Formula; Space group; System; expt.; Method; Remark; Result
tetragonal AlBaCdPt₂; I-4m2; -; -; SevenNet-l3i5 (machine-learned potential); -; bulk modulus B 76 GPa
GaAl2As3; Imm2; at 4 GPa; -; r2SCAN; -; "maximum distance from Al to its first-shell neighbors 2.418 Å; change in cell volume -4.695 %"
trigonal Au₂In₂MgNa; P-3m1; -; -; HSE06; -; "single-crystal elastic constant C33 54.55 GPa; single-crystal elastic constant C44 16.45 GPa; Poisson's ratio (Voigt–Reuss–Hill average) 0.330; longitudinal sound velocity v_l (polycrystalline) 3.040 km/s; transverse sound velocity v_t of the polycrystalline aggregate 1.532 km/s; elastic Debye temperature θ_D 185.4 K"
rhombohedral MgS₄Sc₂; R3m; -; MgS4Sc2 (Fd-3m): volume = 21.43 Å³/atom (diffraction); HSE06; -; volume per atom 22.7 Å³/atom
orthorhombic Co₂MoNb₂Ta; Fmm2; -; -; SevenNet-l3i5 (machine-learned potential); -; "G_H 37.05 GPa; Young's modulus E in the Hill approximation 105.3 GPa; Poisson's ratio (Voigt–Reuss–Hill average) 0.421; longitudinal sound velocity v_l (polycrystalline) 5.079 km/s; transverse sound velocity v_t of the polycrystalline aggregate 1.876 km/s; elastic Debye temperature θ_D 255.6 K"
tetragonal AsCu₂; P4/nmm; -; -; HSE06; -; computed band gap E_g 0.00 eV
monoclinic PtSi₄TiZr₂; Pm; -; -; PBEsol; without LO-TO splitting; highest-frequency Γ mode without LO–TO splitting 437 1/cm
CuAsS; Pmn21; on the lattice of NiAsS; -; r2SCAN; -; "electron-phonon mass enhancement parameter λ 0.518; electron mean free path (EMFP) at 300 K 5.735 nm"
tetragonal BiNbTiV; I4/mmm; -; -; r2SCAN; -; "a-axis lattice constant 4.928 Å; lattice parameter c 11.97 Å; density 9.154 g cm⁻³; average nearest-neighbor distance 2.794 Å; distance from bismuth to the closest atom in its first coordination shell 2.955 Å; maximum distance from Bi to its first-shell neighbors 2.993 Å"
orthorhombic S₂TeZn₃; I2₁2₁2₁; +2% biaxial strain in the (001) plane; -; MACE-MPA-0 (machine-learned potential); -; "strain energy 4.168 meV atom⁻¹; mean in-plane stress (negative in compression) 1.565 GPa"
CaReF6; R-3; -; -; r2SCAN; -; "density 4.283 g cm⁻³; average nearest-neighbor distance 1.995 Å; a-axis lattice constant 5.566 Å; lattice parameter c 14.75 Å; mean bond length between the Ca site and its 6 nearest neighbours 2.251 Å"
SrSeO4; I41/a; -1.5% biaxial strain in the (001) plane; -; r2SCAN; -; low-frequency dielectric constant 9.1
orthorhombic AuRuZnZr; Pmmm; -; -; SG4; -; computed band gap E_g 0.00 eV
monoclinic Cu₂SeSnTe₃Zn; Cm; -; -; SCAN; -; mean density of states in a window of roughly ±0.2 eV centred on E_F 0.068 states/eV per atom
cubic tungsten triselenide; Im-3; -3% biaxial strain in the (001) plane; -; GFN1-xTB (tight binding); -; volume per atom 19.7 Å³/atom
tetragonal CrMn₂Ni; P4/mmm; -; -; PBEsol; doubtful; "single-crystal elastic constant C12 163.0 GPa; single-crystal elastic constant C13 123.7 GPa; single-crystal elastic constant C33 315.9 GPa; single-crystal elastic constant C44 98.45 GPa; largest local spin magnetic moment μ_spin 2.466 μ_B; Poisson's ratio (Voigt–Reuss–Hill average) 0.305"
CsRbNa2Ti2O6; Amm2; +2.4% uniaxial strain along [100]; -; r2SCAN; -; volume per atom 15.5 Å³/atom
orthorhombic Ca₃GeO; Imma; -; a = 6.676, b = 9.441, c = 6.676 Å (single crystal, 100 K, single-crystal XRD, on the paper's own axes); r2SCAN; -; "density 3.326 g cm⁻³; average nearest-neighbor distance 2.507 Å; a-axis lattice constant 6.647 Å; unit cell dimension b 9.404 Å; lattice parameter c 6.672 Å; mean bond length between the Ca site and its 2 nearest neighbours 2.363 Å"
rhombohedral Ge₂MgPb₂S₅; R3m; -; -; PBEsol; doubtful: the gap is so narrow that the bands may be crossed or inverted; computed band gap E_g 0.11 eV
orthorhombic Ca₂SSe₂Sr; Immm; -1.2% biaxial strain in the (001) plane; -; r2SCAN; -; low-frequency dielectric constant 10.9
monoclinic Al₂AsN₂P₂Sb₃; Cm; -; -; SG4; -; ΔE_f 0.02 eV per atom
hexagonal In₅Sr; P6/mmm; -; -; WC; -; mean density of states in a window of roughly ±0.2 eV centred on E_F 0.484 states/eV per atom
hexagonal HfSe₂Te₂W; P-6m2; -; -; HSE12s; -; computed band gap E_g 0.00 eV
rhombohedral ordered Cd₀.₄Zn₀.₆S₀.₆Se₀.₄; R3m; -; -; MS0; -; ΔE_f -0.66 eV per atom